DFT results

Crystal & Space group & Method & Optical anisotropy Δn & n & experiment \\
\hline
monoclinic AgGaSe$_2$O$_8$ & C2/m & HSE06, of the electrons alone, at long wavelengths & 0.061 & 1.710 & - \\
monoclinic Al$_2$CaO$_4$ & P2$_1$/m & r²SCANh, of the electrons alone, at long wavelengths & 0.017 & 1.733 & Al2CaO4 (P21/c): size of the birefringence = 0.02 (single crystal, at 589 nm), refractive index = 1.643 (at 589 nm, single value) \\
monoclinic CoZn$_2$TeO$_6$ & C2/c & PBEsol+U, on the structure from r²SCAN+U, of the electrons alone, at long wavelengths & 0.110 & 2.137 & - \\
Na3VO4 & Pmn21 & r²SCANh, of the electrons alone, at long wavelengths & 0.021 & 1.578 & - \\
Sc4In2O9 & P-3c1 & r²SCAN, of the electrons alone, at long wavelengths & 0.065 & 2.081 & - \\
orthorhombic NaTaO3 & Pnma & HSE06, of the electrons alone, at long wavelengths & 0.010 & 2.091 & - \\
SrIn2S4 & Fddd & r²SCANh, of the electrons alone, at long wavelengths & 0.245 & 2.207 & - \\
orthorhombic SnLi$_2$TeO$_6$ & Pnn2 & HSEsol, of the electrons alone, at long wavelengths & 0.116 & 1.837 & - \\
Cu2Ga2Te3S & C2 & r²SCAN, of the electrons alone, at long wavelengths & 0.064 & 3.284 & - \\
monoclinic Mn$_2$BaO$_4$ & P2$_1$/m & HSE06, on the structure from r²SCAN+U, of the electrons alone, at long wavelengths & 0.290 & 2.045 & - \\
rhombohedral RhFeCa$_3$O$_6$ & R-3c & HSE06, on the structure from r²SCAN, of the electrons alone, at long wavelengths & 0.380 & 2.144 & - \\
In3GaO6 & Ia-3 & r²SCAN, of the electrons alone, at long wavelengths & 0.000 & 2.070 & - \\
rhombohedral ScSbTe$_3$ & R3m & r²SCAN, of the electrons alone, at long wavelengths & 0.768 & 4.239 & - \\
orthorhombic GaAsO$_4$ & C222$_1$ & r²SCANh, of the electrons alone, at long wavelengths & 0.004 & 1.624 & - \\
rhombohedral SnMn$_2$CdO$_6$ & R3 & HSE06, on the structure from r²SCAN, of the electrons alone, at long wavelengths & 0.124 & 2.668 & - \\
tetragonal Al$_2$Sr$_3$O$_6$ & I4/mmm & HSE06, of the electrons alone, at long wavelengths & 0.009 & 1.813 & Al2Sr3O6 (phase not stated): refractive index = 1.728 (at 589 nm) \\
BiGaTeO6 & P312 & r²SCAN, of the electrons alone, at long wavelengths & 0.014 & 2.158 & - \\
HgZn2S3 & Fdd2 & r²SCANh, of the electrons alone, at long wavelengths & 0.021 & 2.444 & - \\
CdGe2O5 & P-1 & r²SCAN, of the electrons alone, at long wavelengths & 0.061 & 1.975 & - \\
hexagonal Nb$_3$Ba$_5$O$_{13}$ & P6$_3$/m & HSE06, on the structure from r²SCAN, of the electrons alone, at long wavelengths & 0.012 & 1.757 & - \\
monoclinic ZnMg$_2$Te$_3$ & Cc & r²SCANh, of the electrons alone, at long wavelengths & 0.010 & 2.359 & - \\
Hg4CdAs2I4 & P21 & r²SCAN, of the electrons alone, at long wavelengths & 0.065 & 2.657 & - \\
MgScAlO4 & R3m & HSE06, of the electrons alone, at long wavelengths & 0.087 & 1.803 & MgScAlO4 (YbFe2O4 type, R-3m): refractive index = 1.7573 (single crystal, at 900 nm, along c, variable angle spectroscopic ellipsometry) \\
sapphire (Al$_2$O$_3$) & - & PBE0, of the electrons alone, at long wavelengths & 0.006 & 1.740 & size of the birefringence = 0.008 (corundum, ruby and sapphire varieties), refractive index = 1.769 (sapphire, at 589.3 nm, 293 K) \\
tetragonal MnMgTe$_2$ & I-42d & PBEsol+U, on the structure from r²SCAN, of the electrons alone, at long wavelengths & 0.004 & 2.474 & - \\
Sr3CaN2Cl2 & Cm & r²SCAN, of the electrons alone, at long wavelengths & 0.090 & 2.071 & - \\
ferroelectric Al$_2$BaO$_4$ & - & r²SCANh, of the electrons alone, at long wavelengths & 0.001 & 1.670 & - \\
K2Sr(SO4)2 & R-3m & r²SCAN, of the electrons alone, at long wavelengths & 0.022 & 1.576 & refractive index = 1.569 (kalistrontite, at 589 nm) \\
tetragonal HgLi$_2$GeO$_4$ & I-42m & r²SCAN, of the electrons alone, at long wavelengths & 0.159 & 2.000 & - \\
cubic Sn$_2$Bi$_2$O$_7$ & - & r²SCAN, of the electrons alone, at long wavelengths & 0.000 & 2.321 & - \\
tetragonal TiCdLi$_2$O$_4$ & I-42m & r²SCANh, of the electrons alone, at long wavelengths & 0.111 & 1.868 & - \\
Sr6ScAl(BO3)6 & R-3 & r²SCAN0, of the electrons alone, at long wavelengths & 0.016 & 1.696 & - \\